DFT results

1. LaCuC2 (Amm2): r2SCAN+rVV10 volume 14 Å³ per atom
2. Cs₂AgPbCl₅ (Ima2): r2SCAN volume 36 Å³ per atom
3. Bi2Ti2SnAs2O12 (R3): r2SCAN volume 13 Å³ per atom
4. LiYSe (R-3m): r2SCAN volume 23 Å³ per atom
5. BiSb3O6 (P-1): r2SCAN+rVV10 volume 17 Å³ per atom
6. MgTl₂Bi (P4/mmm): r2SCAN volume 29 Å³ per atom
7. Ca₂CdWO₆ (P2₁/c): r2SCAN volume 13 Å³ per atom
8. BeWO4 (I41/amd): r2SCAN volume 9 Å³ per atom
9. Tl2Zr(PO4)2 (P-3): r2SCAN volume 17 Å³ per atom
10. LiSmSiO₄ (I-4): r2SCAN volume 11 Å³ per atom
11. PbSb₂S₄ (R-3m): r2SCAN+rVV10 volume 25 Å³ per atom
12. Mg4Hg3Pb (Im-3m): r2SCAN volume 22 Å³ per atom
13. CsY(TeO₃)₂ (P2₁/c): r2SCAN volume 19 Å³ per atom
14. NbMnRh6 (Fm-3m): PBE volume 14 Å³ per atom
15. RbBi (P4/mmm): vdW-DF-cx volume 38 Å³ per atom
16. KZr₃C₂O₂ (P3m1): PBEsol volume 14 Å³ per atom
17. LiTlO₂ (I4₁/amd): r2SCAN volume 12 Å³ per atom
18. RbCu₂Si (R-3m): r2SCAN volume 23 Å³ per atom
19. Ba3Sr2Ge3 (Ima2): r2SCAN volume 36 Å³ per atom
20. Mn₄AlB₄ (Immm): r2SCAN volume 9 Å³ per atom
21. K₂LiBF₆ (Fm-3m): r2SCAN volume 11 Å³ per atom
22. ordered LiHg₀.₅Cd₀.₅ (F-43m): PBEsol volume 18 Å³ per atom
23. cubic antiperovskite Ca₃PN: r2SCAN+rVV10 volume 21 Å³ per atom [lab value: volume = 21.16 Å³/atom (diffraction)]
24. Re₃BeAlSi₄ (P4/nmm): r2SCAN volume 13 Å³ per atom